Computed values

rhombohedral Sc$_2$InGaO$_6$ (R3) was studied in GGA-PBE, where its lattice constant a equals 5.319 Å, its unit-cell parameter c equals 14.35 Å, its ρ equals 5.248 g/cm³ and its average nearest-neighbor distance equals 2.034 Å.
Within GGA-PBE, BaSrCaMgSi2O8 (P3m1) (+1.5% uniaxial strain along [0001]) is found to have a lattice constant a of 5.513 Å, a unit-cell parameter c of 7.083 Å, a ρ of 4.218 g/cm³, an average nearest-neighbor distance of 1.861 Å, a d$_{min}$(Si–first shell) of 1.617 Å and a longest center-to-vertex distance in the Si coordination polyhedron of 1.658 Å.
tetragonal TaSbO$_5$ (I4mm) (at 6 GPa) was studied in GGA-PBE, where its lattice constant a equals 5.293 Å, its unit-cell parameter c equals 8.947 Å, its ρ equals 5.071 g/cm³, its average nearest-neighbor distance equals 1.881 Å, its d$_{min}$(Ta–first shell) equals 1.836 Å and its longest center-to-vertex distance in the Ta coordination polyhedron equals 1.917 Å.
Within GGA-PBE, tetragonal Ruddlesden-Popper Sr$_3$Hf$_2$O$_7$ (at 7.5 GPa) is found to have a lattice constant a of 4.065 Å, a unit-cell parameter c of 20.66 Å, a ρ of 7.118 g/cm³, an average nearest-neighbor distance of 2.163 Å, a d$_{min}$(Hf–first shell) of 2.033 Å and a longest center-to-vertex distance in the Hf coordination polyhedron of 2.064 Å.
Within GGA-PBEsol, triclinic Mn$_3$OF$_5$ (P$\bar{1}$) (+3% biaxial strain in the (001) plane) (remark: not the ground state) is found to have a lattice constant a of 5.892 Å, a b lattice parameter of 5.919 Å, a unit-cell parameter c of 7.480 Å, a ρ of 4.075 g/cm³, an average nearest-neighbor distance of 2.021 Å and a d$_{min}$(O–first shell) of 1.902 Å.
Within r²SCAN, lacunar spinel Mo$_4$AlS$_8$ (F$\bar{4}$3m) is found to have a lattice constant a of 9.778 Å, a ρ of 4.741 g/cm³, an average nearest-neighbor distance of 2.311 Å, a d$_{min}$(S–first shell) of 2.266 Å and a longest center-to-vertex distance in the S coordination polyhedron of 2.339 Å. Measurements on it find a = 9.719 Å (diffraction).
Within PBE+D3(BJ), tetragonal NdOI (P4/nmm) is found to have a lattice constant a of 4.044 Å, a unit-cell parameter c of 8.913 Å, a ρ of 6.543 g/cm³, an average nearest-neighbor distance of 2.682 Å, a d$_{min}$(O–first shell) of 2.323 Å and a longest center-to-vertex distance in the O coordination polyhedron of 2.323 Å. In the lab, it shows a = 4.051, c = 9.172 Å.
Within GGA-PBEsol, NaFeO2 (C2/m) (+2% uniaxial strain along [001]) is found to have a lattice constant a of 5.320 Å, a unit-cell parameter c of 5.698 Å, a ρ of 4.372 g/cm³, a d$_{min}$(Na–first shell) of 2.356 Å, a longest center-to-vertex distance in the Na coordination polyhedron of 2.421 Å and an average lateral strain of -0.359 %. In the lab, unstrained NaFeO2 (phase not stated) shows a density of 4.05 g/cm³.
hexagonal HfNbN$_2$ (P$\bar{6}$m2) (+1% biaxial strain in the (0001) plane) was studied in GGA-PBE, where its lattice constant a equals 3.084 Å, its unit-cell parameter c equals 5.532 Å, its ρ equals 10.91 g/cm³, its average nearest-neighbor distance equals 2.243 Å, its d$_{min}$(Hf–first shell) equals 2.277 Å and its longest center-to-vertex distance in the Hf coordination polyhedron equals 2.277 Å.
Within GGA-PBE, an ultrathin sheet of WZrS$_4$ (-0.5% uniaxial strain in its plane, at right angles to a shortest lattice vector) is found to have a lattice constant a of 3.341 Å, a b lattice parameter of 5.894 Å, an average nearest-neighbor distance of 2.458 Å, a height difference Δz between the highest and lowest atoms of 3.218 Å, a d$_{min}$(S–first shell) of 2.443 Å and a longest center-to-vertex distance in the S coordination polyhedron of 2.621 Å.
Within GGA-PBEsol, rhombohedral CdInAlO$_4$ (R3m) (-1% uniaxial strain along [11-20]) is found to have a lattice constant a of 3.322 Å, a unit-cell parameter c of 27.07 Å, a ρ of 6.170 g/cm³, an average nearest-neighbor distance of 1.996 Å, a d$_{min}$(Al–first shell) of 1.845 Å and a longest center-to-vertex distance in the Al coordination polyhedron of 1.919 Å.
Within r²SCAN, orthorhombic HfGeSi$_2$O$_8$ (Pmmm) (at 5 GPa) is found to have a lattice constant a of 2.845 Å, a b lattice parameter of 6.253 Å, a unit-cell parameter c of 6.262 Å, a ρ of 6.488 g/cm³, an average nearest-neighbor distance of 1.829 Å and a d$_{min}$(O–first shell) of 1.784 Å.
Within GGA-PBEsol, rhombohedral In$_4$GaP$_2$As$_3$ (R3m) is found to have a lattice constant a of 4.184 Å, a unit-cell parameter c of 51.45 Å, a ρ of 5.209 g/cm³ and an average nearest-neighbor distance of 2.543 Å.
Within GGA-PBE, monoclinic Sc$_5$AlN$_6$ (C2/m) (-0.5% uniaxial strain along [100]) is found to have a lattice constant a of 16.23 Å, a b lattice parameter of 3.146 Å, a unit-cell parameter c of 5.464 Å, a ρ of 4.231 g/cm³, an average nearest-neighbor distance of 2.198 Å and a d$_{min}$(N–first shell) of 2.145 Å.
Within GGA-PBE, monoclinic MgCd$_3$Zn$_2$O$_6$ (Cm) (+0.8% biaxial strain in the (001) plane) is found to have a lattice constant a of 18.52 Å, a b lattice parameter of 3.469 Å, a unit-cell parameter c of 5.388 Å, a ρ of 5.644 g/cm³, an average nearest-neighbor distance of 2.069 Å and a d$_{min}$(Zn–first shell) of 1.977 Å.
Within GGA-PBE, orthorhombic Co$_3$NiSi$_8$ (Pmmm) is found to have a lattice constant a of 3.792 Å, a b lattice parameter of 5.371 Å, a unit-cell parameter c of 7.594 Å, a ρ of 4.941 g/cm³ and an average nearest-neighbor distance of 2.312 Å.
α-Sn (Fd-3m) (at 6 GPa) was studied in GGA-PBEsol, where its lattice constant a equals 6.303 Å, its ρ equals 6.297 g/cm³, its average nearest-neighbor distance equals 2.729 Å, its d$_{min}$(Sn–first shell) equals 2.729 Å, its longest center-to-vertex distance in the Sn coordination polyhedron equals 2.729 Å and its (V − V$_0$)/V$_0$ equals -10.45 %. When Sn (grey, diamond, Fd-3m) at ambient pressure is measured, the density is 5.75 g/cm³ (298 K). When Sn (α, Fd-3m) at ambient pressure is measured, a = 6.46 Å.
An ultrathin sheet of InCr$_2$FeO$_4$Cl$_4$ was studied in GGA-PBE (remark: not the ground state), where its lattice constant a equals 3.905 Å, its b lattice parameter equals 6.675 Å, its average nearest-neighbor distance equals 2.152 Å and its height difference Δz between the highest and lowest atoms equals 5.325 Å.
CoPdNiSi6 (Imm2) was studied in r²SCAN, where its lattice constant a equals 3.827 Å, its b lattice parameter equals 5.585 Å, its unit-cell parameter c equals 11.49 Å, its ρ equals 5.309 g/cm³, its average nearest-neighbor distance equals 2.326 Å and its d$_{min}$(Ni–first shell) equals 2.332 Å.
Within GGA-PBEsol, orthorhombic Li$_{12}$Mn$_4$SO$_{11}$ (Amm2) (remark: not the ground state) is found to have a lattice constant a of 3.557 Å, a b lattice parameter of 12.78 Å, a unit-cell parameter c of 12.90 Å, a ρ of 2.896 g/cm³, an average nearest-neighbor distance of 1.891 Å and a d$_{min}$(S–first shell) of 2.191 Å.
Nb2O5 (P21/m) (+2.4% uniaxial strain along [100]) was studied in PBE+D3(BJ), where its lattice constant a equals 6.848 Å, its b lattice parameter equals 3.787 Å, its unit-cell parameter c equals 6.969 Å, its ρ equals 4.885 g/cm³, its average nearest-neighbor distance equals 1.846 Å and its d$_{min}$(O–first shell) equals 1.719 Å. Measurements on unstrained Nb2O5 (phase not stated) find a density of 4.47 g/cm³ (given as specific gravity).
cubic CsPbF$_3$ was studied in GGA-PBE, where its lattice constant a equals 4.906 Å, its ρ equals 5.584 g/cm³ and its average nearest-neighbor distance equals 2.656 Å. Experimentally, it has a = 4.775 Å (diffraction) and a density of 6 g/cm³.
trigonal MnVP$_2$ (P$\bar{3}$m1) was studied in GGA-PBEsol, where its lattice constant a equals 3.116 Å, its unit-cell parameter c equals 5.903 Å, its ρ equals 5.613 g/cm³ and its average nearest-neighbor distance equals 2.306 Å.
Within PBE+U, rhombohedral Cd$_3$RhCrO$_6$ (R$\bar{3}$c) is found to have a lattice constant a of 9.890 Å and a unit-cell parameter c of 10.61 Å.